r2SCAN meta-GGA run on Cu5Pd5Ba2 (Pmmm) finished: average Bader charge of Ba = 1.24 e, average Bader charge of Pd = -0.47 e, average Bader charge of Cu = -0.02 e
GW (G0W0@r²SCAN) run on TeO2 (Ima2) finished: calculated lowest direct bandgap = 4.59 eV, quasiparticle weight at the valence band maximum = 0.77, renormalisation factor Z at the conduction-band minimum = 0.81, calculated band gap including spin-orbit coupling = 4.38 eV, calculated min. direct gap (incl. SOC) = 4.48 eV; vs measured: TeO2 (P41212): optical gap = 3.5 eV; TeO2 (alpha-TeO2 (paratellurite), P41212): smallest direct gap = 3.79 eV (powder, diffuse reflectance spectroscopy)